Computed values

LiGeO2F in Pnma by r²SCAN+rVV10 -> volume 8.7 Å3/atom
Hf<sub>12</sub>Re<sub>3</sub>Os<sub>6</sub>Ag<sub>5</sub> in Cmmm by r2SCAN meta-GGA -> volume 17.6 Å3/atom
Nb<sub>3</sub>V<sub>7</sub>O<sub>20</sub> in Cm by r2SCAN meta-GGA -> volume 10.5 Å3/atom
Nb<sub>5</sub>B<sub>6</sub> in Cmmm by r2SCAN meta-GGA -> volume 10.8 Å3/atom
Ca3WO6 in R-3 by r²SCAN+rVV10 -> volume 13.7 Å3/atom; vs experiment: Ca3WO6 (P21/c): volume = 12.91 Å³/atom (diffraction)
Na<sub>5</sub>Sr<sub>5</sub>Sm<sub>6</sub>SbS<sub>15</sub> in I-4m2 by r²SCAN+rVV10 -> volume 24.9 Å3/atom
YAsS in Pnma by r2SCAN meta-GGA -> volume 20.8 Å3/atom
ZrNi5 in P6/mmm by r2SCAN meta-GGA -> volume 12.5 Å3/atom
Na2GaIO6 in R3 by r2SCAN meta-GGA -> volume 12.1 Å3/atom
YMnSi in P4/nmm by r2SCAN meta-GGA -> volume 19.3 Å3/atom
PbSb2O6-type strontium metaantimonate in P-31m by r²SCAN+rVV10 -> volume 14.3 Å3/atom; vs experiment: volume = 14.35 Å³/atom (294 K, diffraction)
zinc silicate-I by r2SCAN meta-GGA -> volume 12.4 Å3/atom; vs experiment: volume = 12.52 Å³/atom (diffraction)
Si2O3 in R32 by r²SCAN+rVV10 -> volume 15.0 Å3/atom
MAB phase Mo2AlB2 in Cmmm by DFT-LDA -> volume 10.7 Å3/atom
BaSiC3 in P63/mmc by r2SCAN meta-GGA -> volume 16.3 Å3/atom
Pt4Cu in P-3m1 by r2SCAN meta-GGA -> volume 14.7 Å3/atom
KMo6Se2S10 in P-1 by revTPSS -> volume 23.8 Å3/atom
Ba<sub>6</sub>PtBi<sub>2</sub> in Immm by r²SCAN+rVV10 -> volume 41.1 Å3/atom
K3Na3Bi7Te14 in Pm by r²SCAN+rVV10 -> volume 34.6 Å3/atom
GdCu8Mg3Si4PTe3Se12 in Pm by r2SCAN meta-GGA -> volume 23.1 Å3/atom
MgV<sub>2</sub>O<sub>6</sub>·2H<sub>2</sub>O in C2/m by r²SCAN+rVV10 -> volume 9.6 Å3/atom
Li<sub>5</sub>Sr<sub>3</sub>CuSi<sub>3</sub>O<sub>12</sub> in P2<sub>1</sub> by r2SCAN meta-GGA -> volume 11.3 Å3/atom
TiRh<sub>3</sub>Ga<sub>2</sub> in P-3m1 by r2SCAN meta-GGA -> volume 13.9 Å3/atom
AgHgCdTe3 in C2/m by r2SCAN meta-GGA -> volume 32.8 Å3/atom
Mg<sub>4</sub>HfRu<sub>6</sub>As<sub>6</sub> in Im-3m by r2SCAN meta-GGA -> volume 16.4 Å3/atom
Ba4Ta6O19 in I23 by r2SCAN meta-GGA -> volume 15.3 Å3/atom
magnesium telluride (MgTe) in F-43m by HSEsol -> volume 33.1 Å3/atom; vs experiment: MgTe (P63mc): volume = 32.42 Å³/atom (diffraction)
MgCd<sub>2</sub>ZnO<sub>4</sub> in Imma by r2SCAN meta-GGA -> volume 11.3 Å3/atom
EuMgIn11Al3F24 in Cmmm by HSEsol -> volume 17.1 Å3/atom
KTi3ON3 in P4/nmm by r2SCAN meta-GGA -> volume 12.7 Å3/atom
Bi<sub>3</sub>V<sub>2</sub>Br<sub>4</sub> in P-1 by r²SCAN+rVV10 -> volume 31.9 Å3/atom
Al5C3N in P63/mmc by r2SCAN meta-GGA -> volume 11.1 Å3/atom; vs experiment: Al5C3N (P63mc): volume = 11.22 Å³/atom (diffraction)